LiAgSe [Cmme, orthorhombic] by B1WC => calculated smallest valence-to-conduction band gap at the same k-point 3.222 eV
ScAlN2 [P4/mmm] by r2SCAN meta-GGA => calculated smallest valence-to-conduction band gap at the same k-point 1.136 eV
NaIn2GaI4 [P2/m, monoclinic], +1.5% [001] uniaxial strain by mBJ => calculated smallest valence-to-conduction band gap at the same k-point 1.837 eV
TiGeO4 [Cmmm, orthorhombic] by DD-PBE0 => calculated smallest valence-to-conduction band gap at the same k-point 2.800 eV
smithsonite (ZnCO3) [R-3c] by DFT-LDA => calculated smallest valence-to-conduction band gap at the same k-point 4.576 eV
InS [Pnnm], -1.2% biaxial strain in the (100) plane by HSE06 hybrid DFT (remark: doubtful: the result may owe much to the strain of another method's geometry) => calculated smallest valence-to-conduction band gap at the same k-point 2.671 eV [expt.: unstrained InS (orthorhombic, Pnnm): smallest direct gap 2.58 eV (single crystal, 10 K, optical absorption)]
CaSrGe [F-43m, cubic] by evGW0@r2SCAN => calculated smallest valence-to-conduction band gap at the same k-point 1.256 eV
MgAgCl3 [R-3, rhombohedral], +4.5% biaxial strain parallel to (0001) by DFT-LDA => calculated smallest valence-to-conduction band gap at the same k-point 3.069 eV
W2CrSe4Te2 [P3m1, trigonal], -2.4% [0001] uniaxial strain by DFT-LDA (remark: not the ground state; doubtful) => calculated smallest valence-to-conduction band gap at the same k-point 0.666 eV
RbGaF4 [P4/mmm, tetragonal] by HSE06 hybrid DFT => calculated smallest valence-to-conduction band gap at the same k-point 8.181 eV
CsSnCl3 [I4/mcm], on the lattice of CsSnBr3 by PBEsol0 => calculated smallest valence-to-conduction band gap at the same k-point 2.393 eV [expt.: unstrained CsSnCl3 (cubic perovskite, Pm-3m): band gap 2.83 eV (powder, 300 K, UV-visible diffuse reflectance)]
rhombohedral Al4C3 [R-3m] by PBEsol0 => calculated smallest valence-to-conduction band gap at the same k-point 3.593 eV
GeSi2 [P-3m1, trigonal] by HSE06 hybrid DFT => calculated smallest valence-to-conduction band gap at the same k-point 1.937 eV
NaBeP [P-6m2, hexagonal] by HLE17 => calculated smallest valence-to-conduction band gap at the same k-point 2.612 eV
K2ZnO2 [Ibam, orthorhombic] by HSE06 hybrid DFT => calculated smallest valence-to-conduction band gap at the same k-point 3.714 eV
Rb3Sc2AlSb3H3 [R3, rhombohedral] by HSE06 hybrid DFT => calculated smallest valence-to-conduction band gap at the same k-point 2.269 eV
ordered Cd0.2Hg0.4Zn0.4S [I-4m2, tetragonal] by MN12-L => calculated smallest valence-to-conduction band gap at the same k-point 0.790 eV
Sb2SSeTe [P21/m], +3% biaxial strain in the (010) plane by HSE06+D3(BJ) => calculated smallest valence-to-conduction band gap at the same k-point 0.629 eV, E(ε) − E(0) 8.274 meV atom⁻¹, average in-plane stress (tensile positive) 1.366 GPa
Al3PAs2 [Imm2, orthorhombic] by HISS => calculated smallest valence-to-conduction band gap at the same k-point 2.583 eV
TiSiC2 [P-4m2] by N12-SX => calculated smallest valence-to-conduction band gap at the same k-point 1.754 eV
Sr2Cu2ZrSe5 [C2/m, monoclinic] by HISS+SOC => calculated smallest valence-to-conduction band gap at the same k-point 1.090 eV
In2Al2NP3 [Pmm2], +3% uniaxial strain along [010] by HSE06 hybrid DFT => calculated smallest valence-to-conduction band gap at the same k-point 0.871 eV, E(ε) − E(0) 7.283 meV atom⁻¹, uniaxial stress (+ tensile, − compressive) 3.857 GPa
BiGaWO6 [P312, trigonal] by RS-DDH => calculated smallest valence-to-conduction band gap at the same k-point 3.032 eV
ordered In0.8Al0.2As0.8Sb0.2 [R3m, rhombohedral], sheared by +0.75% between the [1-100] and [11-20] axes by GW (G₀W₀@r2SCAN) (remark: doubtful: the result may have an error that comes from the set-up or the analysis) => calculated smallest valence-to-conduction band gap at the same k-point 0.520 eV